{"formula": "M'-YTaO4", "sg": "No. 13", "case": "neutral Y-on-Ta antisite defect (YTa), 24-atom simulation cell", "xc": "GGA-PBEsol", "theoretical width of the largest electronic gap close to EF [eV]": 4.143, "theoretical occupied-unoccupied gap [eV]": 0.044, "experiment": "undoped YTaO4 (P2/c): band gap 5.1 eV (powder, absorption edge and luminescence excitation)"}
{"formula": "GaBP2", "sg": "No. 156", "case": "S substituting for P (SP) (next to 3 B and 1 Ga), biaxial ε∥ = +0.5% on (0001), doping level 1/18", "xc": "optB88-vdW", "remark": "doubtful: the moment doesn't fit the electron count, so bands are partly filled on this k-mesh", "net μ_spin per cell [Bohr magnetons]": 0.676, "maximum local spin moment [Bohr magnetons]": 0.167}
{"formula": "ZrSSe", "case": "neutral S-site vacancy (VS) (site 2 of 3) in a sheet, 24-atom simulation cell", "xc": "HSE", "remark": "doubtful: the k-mesh, or the interpolation on it, may be too coarse", "electron affinity χ [eV]": 4.67}
{"formula": "Al6N5P", "sg": "No. 156", "case": "neutral N-site vacancy (VN) (site 1 of 5), 36-atom simulation cell", "xc": "revPBE", "DOS within ~0.4 eV of EF [states/eV per atom]": 0.180}
{"formula": "β-CsCrCl3", "xc": "GGA-PBEsol", "remark": "not the ground state", "closest atom–atom distance [angstrom]": 2.355}
{"formula": "niobium indium nitride NbIn3N4", "sg": "No. 221", "xc": "GGA-PBE", "DOS within ~0.4 eV of EF [states/eV per atom]": 0.386}
{"formula": "Ta3NbO10", "sg": "Amm2", "case": "neutral O vacancy (site 5 of 6), 28-atom cell", "xc": "GGA-PBEsol", "mean outward relaxation of the nearest neighbours around the defect [angstrom]": -0.173, "largest displacement of a host atom [angstrom]": 0.274}
{"formula": "Sn3GeO8", "sg": "No. 71", "case": "Ga substituting for Sn (GaSn) (site 2 of 2), 1/6 substitution", "xc": "revPBE+D3(BJ)", "remark": "doubtful: it includes the strain energy of another functional's geometry", "substitution energy E_sub [eV]": 1.19}
{"formula": "rock-salt BaO", "sg": "No. 225", "xc": "rev-vdW-DF2", "theoretical direct band gap [eV]": 1.929, "experiment": "smallest direct gap 3.98 eV (NaCl type, single crystal, 2 K, direct gap at X point)"}
{"formula": "Cd2SeTe", "sg": "R3m", "case": "(11-20) surface, 4.5 Å film", "xc": "GGA-PBEsol", "valence band maximum below the vacuum level [eV]": 5.53}
{"formula": "fcc Y", "sg": "Fm-3m", "xc": "PET-MAD-S 1.6 (machine-learned potential)", "incompressibility [GPa]": 35, "experiment": "Y (P63/mmc): bulk modulus 41.2 GPa (298 K)"}
{"formula": "CoNiGeSi3", "case": "(11-20) film, approx. thickness 8 Å, Pt instead of the outermost Co", "xc": "DFT-LDA", "E_vac − EF [eV]": 4.85}
{"formula": "Cu2IBr", "sg": "No. 115", "xc": "GGA-PBEsol", "remark": "doubtful: differences from other cells or methods may come from unequal k-meshes, smearings or other settings", "low-frequency dielectric constant": 9.0}
{"formula": "Cu3Zn intermetallic", "sg": "No. 187", "xc": "DFT-LDA", "volume per atom [Å^3/atom]": 11.3}
{"formula": "NiPt intermetallic", "sg": "No. 166", "case": "(10-10) slab, 5.4 Å thick", "xc": "GGA-PBEsol", "remark": "doubtful: it includes the strain energy of another functional's geometry", "surface energy σ [J m⁻²]": 2.56}
{"formula": "yttrium aluminum germanide YAlGe", "sg": "No. 63", "case": "(010) slab, 20.6 Å thick", "xc": "PET-OMat-S (machine-learned potential)", "surface energy σ [J m⁻²]": 1.16}
{"formula": "barium strontium titanium oxide BaSrTi2O6", "sg": "No. 225", "xc": "r2SCAN0", "theoretical band gap [eV]": 4.35, "experiment": "Ba0.5Sr0.5TiO3 (alloy, Pm-3m): optical gap 3.2 eV (film, spin-coated at 8000 rpm on Si, annealed at 850 C, Tauc plot from reflectance)"}
{"formula": "zirconium titanium nitride ZrTi2N3", "sg": "No. 12", "xc": "DFT-LDA", "remark": "doubtful: it includes the strain energy of another functional's geometry", "formation energy [eV/atom]": -2.19}
{"formula": "NbMoAlC", "sg": "P-6m2", "xc": "RPBE", "DOS within ~0.4 eV of EF [states/eV per atom]": 0.482}
{"formula": "WRuO4", "sg": "Cmmm", "case": "(100) surface, 10.1 Å film", "xc": "GGA-PBEsol", "surface energy σ [J m⁻²]": 1.70}
{"formula": "In4AlP3As2", "sg": "No. 160", "xc": "r2SCAN+rVV10", "remark": "doubtful: it includes the strain energy of another functional's geometry", "formation energy [eV/atom]": -0.40}
{"formula": "Pb3Si2C", "sg": "No. 119", "case": "neutral Pb-site vacancy (VPb) (next to 4 Si), 30-atom simulation cell", "xc": "DFT-LDA", "DOS within ~0.4 eV of EF [states/eV per atom]": 0.275}
{"formula": "face-centered cubic Ag", "case": "neutral N in an interstitial position (N_i), 27-atom simulation cell", "xc": "GGA-PBE", "remark": "doubtful", "DOS within ~0.4 eV of EF [states/eV per atom]": 0.308}
{"formula": "lithium aluminum sulfide LiAlS2", "sg": "No. 156", "xc": "GGA-PBE", "theoretical direct band gap [eV]": 1.448}